Simulation summary

## AlGa<sub>2</sub>N<sub>2</sub>P (P3m1, #156), +0.75% (0001) biaxial strain
optB88-vdW results
DOS within ~0.4 eV of E<sub>F</sub>: 0.063 states/eV per atom

## TiSe (P63/mmc), -1.2% biaxial strain in the (0001) plane
DFT (PBEsol) results
volume: 16.2 Å^3/atom
experiment: unstrained TiSe (P63/mmc): volume 17.06 Å³/atom (diffraction)

## LaCsCl<sub>4</sub> (R-3m, #166), at a pressure of 3 GPa
WC results
volume: 29.7 Å^3/atom

## Zn<sub>3</sub>CdSe<sub>4</sub> (Pmm2, #25)
GLLB-SC results
effective mass of electrons: 0.11 m0

## Ni<sub>3</sub>HgCs<sub>4</sub>F<sub>12</sub> (R-3m, #166)
PET-OMat-S (machine-learned potential) results
volume: 17.9 Å^3/atom

## Si<sub>2</sub>CGe (P3m1, #156)
GFN1-xTB (tight binding) results
DOS within ~0.4 eV of E<sub>F</sub>: 0.076 states/eV per atom

## NbTaO<sub>5</sub> (Cm, #8)
DFT (PBE) results
volume: 18.3 Å^3/atom

## Mg<sub>3</sub>HgS<sub>3</sub>Te (Cm, #8)
HSEsol results
calculated electronic band gap: 1.72 eV

## GeS (R3m, #160), -2% (0001) biaxial strain
MS2 results
calculated electronic band gap: 0.22 eV
experiment: unstrained GeS (orthorhombic): band gap 1.6 eV (indirect)

## TlI (F-43m, #216)
rev-vdW-DF2 results
volume: 59.9 Å^3/atom
experiment: TlI (Pm-3m): volume 36.99 Å³/atom (diffraction)

## Cd<sub>5</sub>S<sub>2</sub>Se<sub>2</sub>Te (I-4m2, #119), -4.5% strain applied along the [001] axis
PET-OMat-S (machine-learned potential) results
remark: without LO-TO splitting
highest optical phonon frequency at Γ: 250 1/cm

## Mo<sub>2</sub>SrBaO<sub>6</sub> (Fm-3m, #225)
DFT (PBEsol) results
DOS within ~0.2 eV of E<sub>F</sub>: 0.348 states/eV per atom

## Hg<sub>4</sub>Cd<sub>4</sub>S<sub>7</sub>Se (Pm, #6), -0.5% (001) biaxial strain
DFT (PBEsol) results
strain energy E<sub>s</sub>: 0.310 meV/atom
⟨σ<sub>∥</sub>⟩ (tension positive): -0.366 GPa

## ZnCdSSe (P3m1, #156), -1.2% (0001) biaxial strain
DFT (PBE) results
remark: without LO-TO splitting
highest optical phonon frequency at Γ: 285 1/cm

## MgGe<sub>2</sub>Br<sub>6</sub> (P-3m1, #164)
vdW-DF results
effective mass of electrons: 0.46 m0

## FeTi<sub>4</sub>S<sub>8</sub> (C2/m, #12)
DFT (r2SCAN) results
lattice parameter a: 11.10 Å
b-axis lattice constant: 6.803 Å
c: 8.023 Å
density: 3.786 g/cm3
average nearest-neighbor distance: 2.350 Å
∠(a, c) of the conventional cell: 133.1 °